Simulation summary

- B2Co3Ho [P6/mmm, no. 191], uniaxially strained by +1.5% along [11-20]: SevenNet-l3i5 (machine-learned potential) atomic volume 10.9 Å³ per atom; vs experimental value: unstrained B2Co3Ho (P6/mmm): volume 10.99 Å³/atom (diffraction)
- GePb9Sn2 [P3m1, no. 156]: LDA atomic volume 35.0 Å³ per atom
- AuRh [Fddd, no. 70]: PBEsol atomic volume 15.3 Å³ per atom
- NNb2Ti [P4/nmm, no. 129]: HSE12s atomic volume 13.9 Å³ per atom
- HgTe2Zn [I-42d, no. 122]: HSE06 atomic volume 32.0 Å³ per atom
- Au (gold), uniaxially strained by +2% along [110]: EAM (force field) atomic volume 18.0 Å³ per atom; vs experimental value: unstrained Au (Fm-3m): volume 16.96 Å³/atom (diffraction)
- Ir7Rh [Fm-3m, no. 225]: LDA atomic volume 13.7 Å³ per atom
- Be3ZnSeTe3 [Pm], +1% biaxial strain in the (100) plane: PBEsol atomic volume 22.5 Å³ per atom